CoIr₃ intermetallic (I4/mmm) by r²SCAN → total magnetic moment per atom 0.66 Bohr magnetons per atom
PdCo4 (I4/m) by r²SCAN → total magnetic moment per atom 1.53 Bohr magnetons per atom
CrPd₆Au₂ intermetallic (C2/m) by WC (remark: not the ground state) → total magnetic moment per atom 0.37 Bohr magnetons per atom
MoZrTi2O8 (P422), at 4.5 GPa by HSE06 → total magnetic moment per atom 0.17 Bohr magnetons per atom
Fe3B (I-42m), -1.2% biaxial strain in the (100) plane by HSE06 → total magnetic moment per atom 2.05 Bohr magnetons per atom
CrMn₂Fe intermetallic (Fm3̄m) by MS-PBEl (remark: doubtful) → total magnetic moment per atom 1.02 Bohr magnetons per atom
C15 TaCo₂ by LDA (VWN) → total magnetic moment per atom 0.20 Bohr magnetons per atom
VCo₄Al₃ intermetallic (P4/mmm) by LDA → total magnetic moment per atom 0.00 Bohr magnetons per atom
molybdenum cobalt silicide (MoCoSi) (F4̄3m) by revTPSS → total magnetic moment per atom 0.25 Bohr magnetons per atom
niobium chromium boride (Nb₄CrB₆) (Cmmm) by MS0 → total magnetic moment per atom 0.19 Bohr magnetons per atom
Fe3Ni2 (I4/mmm) by PBEsol → total magnetic moment per atom 1.71 Bohr magnetons per atom; vs expt.: Fe0.6Ni0.4 (alloy, Fm-3m): saturation moment per atom = 1.673 μB (5 K, SQUID magnetometry)
Ti₃CrCN (Amm2), lattice parameters set to Ti₃MoCN values by HSE06 → total magnetic moment per atom 0.17 Bohr magnetons per atom
magnesium iron oxide (MgFe₃O₄) (Pm3̄m), ferromagnetic alignment by WC → total magnetic moment per atom 1.50 Bohr magnetons per atom
manganese palladium nickel antimonide (Mn₂PdNiSb₂) (R3m), +1% (0001) biaxial strain by LDA → total magnetic moment per atom 1.34 Bohr magnetons per atom
W3VCrN5 (R3m) by MS0 (remark: not the ground state) → total magnetic moment per atom 0.48 Bohr magnetons per atom
Pt₇Ni₄ intermetallic (P1̄), +2% (010) biaxial strain by r²SCAN → total magnetic moment per atom 0.56 Bohr magnetons per atom
InMn₂Rh₃ intermetallic (P4/mmm) by BLYP → total magnetic moment per atom 1.38 Bohr magnetons per atom
FeCoNi₂ intermetallic (I4/mmm), -1.2% (001) biaxial strain by AM05 → total magnetic moment per atom 1.39 Bohr magnetons per atom
MnCu4Cd5 (P4/mmm) by MS-PBEl → total magnetic moment per atom 0.40 Bohr magnetons per atom
Fe₃Ir₅CoNi intermetallic (Pm) by PBEsol → total magnetic moment per atom 0.68 Bohr magnetons per atom
Zr4Ir2Co (R-3m), +2% biaxial strain in the (0001) plane by TM → total magnetic moment per atom 0.17 Bohr magnetons per atom
Ta2Fe3Ni4 (C2/m) by mBEEF → total magnetic moment per atom 0.88 Bohr magnetons per atom
NdY2O4Cl (P4/mmm) by PBEsol → total magnetic moment per atom 0.36 Bohr magnetons per atom
cesium osmium bromide (CsOsBr₆) (R3̄m) by r²SCAN → total magnetic moment per atom 0.38 Bohr magnetons per atom